Simulation summary

CSi2N4 (P21/m), +2% [010] uniaxial strain
functional: MACE-MPA-0 (machine-learned potential)
minimum optical phonon frequency ω_min at the Γ point (imaginary modes negative): -403.1 cm-1

ordered CdS0.25Se0.25Te0.5 (Pm), pressurized to 1 GPa
functional: PBEsol
minimum optical phonon frequency ω_min at the Γ point (imaginary modes negative): 20.59 cm-1

SC16 copper(I) bromide, pressurized to 4 GPa
functional: PBE
minimum optical phonon frequency ω_min at the Γ point (imaginary modes negative): 50.01 cm-1

Nb4CN3 (Cmmm)
functional: PBE
minimum optical phonon frequency ω_min at the Γ point (imaginary modes negative): 96.30 cm-1

gallium phosphide (R-3m), (11-20)-plane biaxial strain: +1%
functional: PBEsol
minimum optical phonon frequency ω_min at the Γ point (imaginary modes negative): 71.26 cm-1

ordered Sn0.5Ge0.5Se0.5Te0.5 (Pmm2)
functional: PBE
minimum optical phonon frequency ω_min at the Γ point (imaginary modes negative): 31.57 cm-1

TaIrCo2 (P4/mmm)
functional: revPBE
minimum optical phonon frequency ω_min at the Γ point (imaginary modes negative): 120.0 cm-1

ordered MgSn0.5Ge0.5O3 (R3), pressurized to 2 GPa
functional: SevenNet-0 (machine-learned potential)
minimum optical phonon frequency ω_min at the Γ point (imaginary modes negative): 160.9 cm-1

cubic boron nitride, +2% biaxial strain in (001), no Poisson relaxation
functional: PBE
minimum optical phonon frequency ω_min at the Γ point (imaginary modes negative): 973.8 cm-1
ε∞ (isotropic average): 4.661
isotropically averaged refractive index n(λ → ∞): 2.159
ne − no: -0.021
experiment: unstrained BN (cubic, F-43m): electronic permittivity = 4.5 (300 K); unstrained BN (hexagonal layered (hBN), P63/mmc): size of the birefringence = 0.9 (single crystal, at 250 nm, optically negative, imaging spectroscopic ellipsometry); unstrained BN (zincblende, F-43m): refractive index = 2.1 (300 K)

BaPd2Sb2 (P4/mmm)
functional: PBEsol
minimum optical phonon frequency ω_min at the Γ point (imaginary modes negative): 49.41 cm-1

SbInSe2Te, two-dimensional crystal
functional: PBEsol
minimum optical phonon frequency ω_min at the Γ point (imaginary modes negative): 26.32 cm-1

VFe2Al (Fm-3m), -2% biaxial strain in the (110) plane
functional: PBE
minimum optical phonon frequency ω_min at the Γ point (imaginary modes negative): 239.4 cm-1

CdCl2 (R-3m), +1.5% shear strain between [0001] and [1-100]
functional: PBE+D3(BJ)
minimum optical phonon frequency ω_min at the Γ point (imaginary modes negative): 125.5 cm-1

Ta2RuNiSi2 (R-3m)
functional: PET-OMat-S (machine-learned potential)
minimum optical phonon frequency ω_min at the Γ point (imaginary modes negative): 117.1 cm-1

SnCdS2 (P4/mmm), +2% [100] uniaxial strain
functional: r²SCAN
minimum optical phonon frequency ω_min at the Γ point (imaginary modes negative): 23.13 cm-1

In7As3Sb4 (Cm)
functional: PET-OMAD-S (machine-learned potential)
minimum optical phonon frequency ω_min at the Γ point (imaginary modes negative): 33.94 cm-1